Calculations on Th2AlSi2 (space group Immm) with r2SCAN yield a G of 59 GPa and a Young's modulus of elasticity of 148 GPa.

With r2SCAN, we obtain for Fe5Ge2 (space group C2/m) a G of 55 GPa and a Young's modulus of elasticity of 147 GPa.

Calculations on Rh3In2Sn2 (space group R-3m, No. 166) with r2SCAN yield a G of 52 GPa and a Young's modulus of elasticity of 138 GPa.

Calculations on Be2C (space group Fm-3m) with r2SCAN yield a G of 243 GPa and a Young's modulus of elasticity of 524 GPa. Measurements on it find a Young's modulus of 314.4 GPa (CaF2 type).

Calculations on Ti3GeC2 (space group P6_3/mmc, No. 194) with r2SCAN yield a G of 139 GPa and a Young's modulus of elasticity of 334 GPa. As measured, it has a shear modulus of 141 GPa (speed of sound) and a Young's modulus of 340 GPa.

With r²SCAN+rVV10, we obtain for fluorite-type strontium dichloride (space group Fm-3m, No. 225) a G of 16 GPa and a Young's modulus of elasticity of 42 GPa. As measured, it has a shear modulus of 16.1 GPa (fluorite).

Calculations on Ti2TaMo2 (space group R-3m) with r2SCAN yield a G of 65 GPa and a Young's modulus of elasticity of 175 GPa.

With r²SCAN+rVV10, we obtain for Ca3SbP (space group Pm-3m) a G of 31 GPa and a Young's modulus of elasticity of 76 GPa.

With r2SCAN, we obtain for Tl2MoCl6 (space group I4/mmm, No. 139) a G of 8 GPa and a Young's modulus of elasticity of 22 GPa.

With r2SCAN, we obtain for ferrous tantalate (space group P4_2/mnm, No. 136) a G of 88 GPa and a Young's modulus of elasticity of 231 GPa.

Calculations on 4H-ZnS (space group P63mc) with r2SCAN yield a G of 36 GPa and a Young's modulus of elasticity of 93 GPa. Experimentally, ZnS (phase not stated) has a shear modulus of 31 GPa (polycrystal, 298 K) and a Young's modulus of 74 GPa (standard grade).

Calculations on Ga2SnGeSe6 (space group Fdd2, No. 43) with r²SCAN+rVV10 yield a G of 12 GPa and a Young's modulus of elasticity of 30 GPa.

Calculations on BaPdS2 (space group Cmcm, No. 63) with r2SCAN yield a G of 19 GPa and a Young's modulus of elasticity of 50 GPa.

Calculations on Ba4Ti3O10 (space group Fmm2, No. 42) with r²SCAN+rVV10 yield a G of 60 GPa and a Young's modulus of elasticity of 153 GPa.

With r2SCAN, we obtain for NbPt6Ga (space group Fm-3m, No. 225) a G of 97 GPa and a Young's modulus of elasticity of 259 GPa.

With r2SCAN, we obtain for FeSi-type OsSi (space group P213) a G of 88.1 GPa and a Young's modulus of elasticity of 234 GPa.

With r2SCAN, we obtain for YTh3As4 (space group Pm-3m, No. 221) a G of 54 GPa and a Young's modulus of elasticity of 137 GPa.

With r2SCAN, we obtain for TiSn(BO3)2 (space group R-3) a G of 54 GPa and a Young's modulus of elasticity of 142 GPa.

Calculations on MgNi2O3 (space group P-3m1, No. 164) with r2SCAN yield a G of 113 GPa and a Young's modulus of elasticity of 284 GPa.

With r2SCAN, we obtain for beta-zinc tetraborate a G of 137 GPa and a Young's modulus of elasticity of 346 GPa.

With r2SCAN, we obtain for ErPdCu4 (space group F-43m) a G of 48 GPa and a Young's modulus of elasticity of 128 GPa.

With r2SCAN, we obtain for Ta2MoOs (space group Fm-3m, No. 225) a G of 144 GPa and a Young's modulus of elasticity of 369 GPa.

Calculations on magnesium thioaluminate (space group R-3m, No. 166) with r²SCAN+rVV10 yield a G of 24 GPa and a Young's modulus of elasticity of 60 GPa.

With r²SCAN+rVV10, we obtain for TlTaS3 (space group Pnma) a G of 20 GPa and a Young's modulus of elasticity of 52 GPa.

With r²SCAN+rVV10, we obtain for InSe3 (space group P1, No. 1) a G of 9 GPa and a Young's modulus of elasticity of 24 GPa.

Calculations on La2GdO3 (space group Immm) with r2SCAN yield a G of 71 GPa and a Young's modulus of elasticity of 181 GPa.

Calculations on Ni6O7 (space group P-1, No. 2) with r²SCAN+U yield a G of 93 GPa and a Young's modulus of elasticity of 237 GPa.

Calculations on Li3FeSi2O7 (space group P6_3, No. 173) with r2SCAN yield a G of 50 GPa and a Young's modulus of elasticity of 127 GPa.

Calculations on CaCo4(TeO3)4Cl2 (space group C2/c) with r²SCAN+U+rVV10 yield a G of 22 GPa and a Young's modulus of elasticity of 56 GPa.

With r2SCAN, we obtain for Zr2CoGe2 (space group C2/m, No. 12) a G of 89 GPa and a Young's modulus of elasticity of 222 GPa.

Calculations on half-Heusler LiMgSb (space group F-43m, No. 216) with r²SCAN+rVV10 yield a G of 30 GPa and a Young's modulus of elasticity of 72 GPa.

With r2SCAN, we obtain for LiY2GaO (space group P4/mmm, No. 123) a G of 65 GPa and a Young's modulus of elasticity of 156 GPa.